Simulation summary

DFT-LDA run on tetragonal Mg2SSe (No. 122) finished: volume per atom = 24.1 A^3/atom
MACE-MPA-0 (machine-learned potential) run on Sr4Ir2Pt2CN3 (Fmmm) finished: volume per atom = 19.5 A^3/atom
rev-vdW-DF2 run on Na2YBiO4 (P2/m), at 2.5 GPa finished: volume per atom = 14.0 A^3/atom
HSE12 run on tetragonal Y2CuNi (No. 123) finished: volume per atom = 20.2 A^3/atom
PET-OMAD-S (machine-learned potential) run on ZrMo2O8 (Pmn21), -1% uniaxial strain along [010] finished: volume per atom = 18.0 A^3/atom; vs experiment: unstrained ZrMo2O8 (Pmn21): volume 17.87 Å³/atom (diffraction)
r2SCAN meta-GGA run on MgHgZn2Te4 (P3m1) finished: volume per atom = 31.5 A^3/atom
DFT-LDA run on trigonal Ge3Si2C (No. 156), -0.5% (10-10) biaxial strain finished: volume per atom = 17.6 A^3/atom
TM run on rhombohedral Ra4As3PH4 (No. 160) finished: volume per atom = 27.4 A^3/atom
PET-OMAD-S+D3(BJ) (machine-learned potential) run on MgCd2Zn3Te6 (Pmm2) finished: volume per atom = 29.7 A^3/atom
BEEF-vdW run on FeB-type TiSi, +1% (001) biaxial strain finished: volume per atom = 15.0 A^3/atom
r2SCAN meta-GGA run on trigonal BaCaLi2P2 (No. 164) finished: volume per atom = 22.1 A^3/atom
PET-MAD-S 1.6 (machine-learned potential) run on tetragonal Ga5NAs4 (No. 119) finished: volume per atom = 20.1 A^3/atom
EAM (force field) run on tetragonal Mg5Ni (No. 123) (remark: doubtful: it relaxed to a cell whose proportions differ from the given one's by over 8%) finished: volume per atom = 20.8 A^3/atom
DFT-LDA run on hexagonal LiSrP (No. 187), -2.4% (11-20) biaxial strain finished: volume per atom = 20.3 A^3/atom
r2SCAN+D3(BJ) run on HgSb2S4 (C2/m) finished: volume per atom = 24.9 A^3/atom
vdW-DF3-opt1 run on rhombohedral Y6BiO12 (No. 148), -4.5% (11-20) biaxial strain finished: volume per atom = 13.2 A^3/atom
DFT (PBEsol) run on Pb4MgS3Se2 (I4mm) finished: volume per atom = 25.4 A^3/atom
HSE06 hybrid DFT run on GdIr2Si2 (I4/mmm), -2% biaxial strain in the (001) plane finished: volume per atom = 16.0 A^3/atom
DFT-LDA run on tetragonal ZnAlBS4 (No. 82) finished: volume per atom = 17.8 A^3/atom
GFN1-xTB (tight binding) run on rhombohedral In6BP4As3 (No. 160) finished: volume per atom = 25.1 A^3/atom
HSE06 hybrid DFT run on cubic AlRuPdIn (No. 216) finished: volume per atom = 15.2 A^3/atom
DFT (PBEsol) run on trigonal YTlSnI6 (No. 149) finished: volume per atom = 43.4 A^3/atom
DFT (PBEsol) run on trigonal BaVPO6 (No. 149) finished: volume per atom = 12.7 A^3/atom; vs experiment: BaVPO6 (P21/c): volume 13.70 Å³/atom (diffraction)
BEEF-vdW run on triclinic KB3S5 (No. 1) finished: volume per atom = 21.5 A^3/atom
SevenNet-0 (machine-learned potential) run on CoSi (Pnma) finished: volume per atom = 11.8 A^3/atom
AM05 run on tetragonal MgZn2O3 (No. 119), at a pressure of 2 GPa finished: volume per atom = 11.8 A^3/atom
r2SCAN-L run on tetragonal SrCaMo2O8 (No. 82) finished: volume per atom = 13.8 A^3/atom
r2SCAN meta-GGA run on monoclinic InAl4GaN6 (No. 8) finished: volume per atom = 11.3 A^3/atom
DFT (PBEsol) run on tetragonal AuPt2Zn (No. 119) finished: volume per atom = 15.2 A^3/atom
HSE06 hybrid DFT run on tetragonal CaSn2S3 (No. 139), +1% strain applied along the [100] axis finished: volume per atom = 24.4 A^3/atom
DFT (PBEsol) run on tetragonal NbRu3Si2 (No. 123) finished: volume per atom = 13.3 A^3/atom
HSE06 hybrid DFT run on tetragonal ZrNbAs (No. 139), -0.8% (001) biaxial strain finished: volume per atom = 18.0 A^3/atom